At the r²SCANh level, YCu2 (space group Imma) shows a lattice parameter along the a axis of 4.249 Å, a b-axis length of 6.790 Å and a lattice constant c of 7.383 Å. In experiments on YCu2 (Imma), a = 4.308, b = 6.891, c = 7.303 Å (diffraction, on the paper's own axes).
At the r²SCAN level, Tl3CuNb2Se12 (space group P21/c) shows a lattice parameter along the a axis of 9.738 Å, a b-axis length of 13.574 Å, a lattice constant c of 17.126 Å and a beta of 118.13 °.
At the r²SCANh level, cubic spinel CdCr2O4 shows a lattice parameter along the a axis of 8.591 Å. When it is measured, a = 8.584 Å (spinel).
At the B3LYP level, Ba(N3)2 (space group P21/m) shows a lattice parameter along the a axis of 5.539 Å, a b-axis length of 4.440 Å, a lattice constant c of 9.842 Å and a beta of 99.04 °. In experiments on it, a = 5.448, b = 4.399, c = 9.613 Å (single crystal, single-crystal X-ray diffraction, on the paper's own axes).
According to GGA-PBEsol, rock-salt CaTe (space group Fm-3m) has a lattice parameter along the a axis of 6.298 Å. Measurements on it find a = 6.358 Å (cubic).
At the optB86b-vdW level, Fe3Al2Si4 (space group Cmcm) shows a lattice parameter along the a axis of 3.641 Å, a b-axis length of 12.181 Å and a lattice constant c of 10.048 Å. When it is measured, a = 3.669, b = 12.385, c = 10.147 Å (293 K, diffraction, on the paper's own axes).
At the r²SCANh level, Mo2S3 (space group P21/m) shows a lattice parameter along the a axis of 6.124 Å, a b-axis length of 3.188 Å, a lattice constant c of 8.686 Å and a beta of 102.61 °.
At the r²SCAN0 level, K2ZnSn2Se6 (space group P4/ncc) shows a lattice parameter along the a axis of 8.278 Å and a lattice constant c of 19.640 Å. When K2ZnSn2Se6 (P4/ncc) is measured, a = 8.151, c = 19.57 Å (293 K, diffraction).